{"compound": "tetragonal PbO", "system": "-1.5% biaxial strain in the (001) plane, other dimensions held", "method": "PBE+D3(BJ)", "lowest optical phonon at the zone centre (negative if imaginary) [cm⁻¹]": 83.41}
{"compound": "MoSSe", "system": "2D form, +1% biaxial strain in its plane", "method": "DFT-HSE06", "theoretical smallest direct gap [eV]": 1.911}
{"compound": "TiSn2S6", "system": "2D form", "method": "DFT-PBE", "theoretical band gap [eV]": 0.60}
{"compound": "hcp Co", "space_group": "P63/mmc, hexagonal", "method": "WC", "volume [Å³/atom]": 10.4, "measured": "volume = 11.07 Å³/atom (diffraction)"}
{"compound": "GaAl3P2As2", "space_group": "R3m, rhombohedral", "method": "AM05", "volume [Å³/atom]": 21.7}
{"compound": "ordered Cd0.875Hg0.125S", "space_group": "Cm, monoclinic", "method": "HSE06@PBE", "theoretical band gap [eV]": 1.88}
{"compound": "Ag2PbSnTe4", "space_group": "I-4, tetragonal", "system": "+0.8% biaxial strain in the (001) plane", "method": "DFT-PBEsol", "energy relative to the unstrained cell [meV/atom]": 0.358, "mean in-plane stress, positive in tension [GPa]": 0.201}
{"compound": "Ti3Si3N8", "space_group": "P-6, hexagonal", "method": "DFT-PBEsol", "density [g/cm³]": 3.342, "mean distance to the nearest neighbour [Å]": 1.789, "lattice constant a [Å]": 8.022, "lattice constant c [Å]": 3.030, "mean distance from the Ti site to its 4 nearest neighbours [Å]": 1.894}
{"compound": "BiRuLa2O6", "space_group": "R3, rhombohedral", "method": "HSE03", "theoretical band gap [eV]": 0.00}
{"compound": "TaGa", "space_group": "P4/mmm", "method": "DFT-PBE", "volume [Å³/atom]": 16.7}
{"compound": "Cr4ZrMo3N8", "space_group": "Cm, monoclinic", "method": "DFT-r2SCAN", "remark": "doubtful: it includes the strain energy of another functional's geometry", "energy of formation [eV/atom]": -0.57}
{"compound": "Ti5Fe3NiSb4", "space_group": "R3m, rhombohedral", "method": "DFT-PBE", "volume [Å³/atom]": 16.8}